DFT results

vdW-DF run on rhombohedral AlLaO3, ε_[0001] = +2%, uniaxial finished: average volume per atom = 11.7 Å³/atom; vs experimental value: unstrained AlLaO3 (R-3c): volume = 11.05 Å³/atom (diffraction)
DFT (PBEsol) run on rutile-type O2Ru finished: average volume per atom = 10.2 Å³/atom; vs experimental value: volume = 10.46 Å³/atom (diffraction)
PBE+rVV10L run on Fe (space group I4/mmm) finished: average volume per atom = 10.6 Å³/atom; vs experimental value: Fe (Im-3m): volume = 11.64 Å³/atom (10 K, diffraction)
DFT (PBE) run on rock-salt ZrN (space group Fm-3m) finished: average volume per atom = 12.1 Å³/atom; vs experimental value: volume = 11.99 Å³/atom (diffraction)